{"compound": "MgZnSe2", "space_group": "P3m1", "method": "MACE-MPA-0 (machine-learned potential)", "mean atomic volume [Å3/atom]": 25.5}
{"compound": "Lu2ScAlO6", "space_group": "I4/m", "method": "PBEsol", "mean atomic volume [Å3/atom]": 10.9}
{"compound": "Na2S", "space_group": "P63/mmc", "method": "PW91", "mean atomic volume [Å3/atom]": 20.9, "measured": "Na2S (Fm-3m): volume 23.39 Å³/atom (diffraction)"}
{"compound": "zinc-blende gallium mononitride", "space_group": "F-43m", "system": "at 6 GPa", "method": "GFN1-xTB (tight binding)", "mean atomic volume [Å3/atom]": 12.2, "measured": "GaN (P63mc) at ambient pressure: volume 11.52 Å³/atom (diffraction)"}
{"compound": "ZrMoPt4Si6", "space_group": "Pm", "system": "uniaxial strain ∥ [001]: +0.75%", "method": "PBEsol", "mean atomic volume [Å3/atom]": 15.3}
{"compound": "Fe3C", "space_group": "Pnma", "system": "+0.75% biaxial strain in the (100) plane", "method": "MACE-MPA-0 (machine-learned potential)", "mean atomic volume [Å3/atom]": 9.6, "measured": "unstrained Fe3C (Pnma): volume 9.69 Å³/atom (240 K, diffraction)"}
{"compound": "CsLuSeTe", "space_group": "Pmm2", "method": "PBE", "mean atomic volume [Å3/atom]": 47.2}
{"compound": "Cd3BiNAs2", "space_group": "P-6m2", "method": "PET-OMat-S (machine-learned potential)", "mean atomic volume [Å3/atom]": 27.3}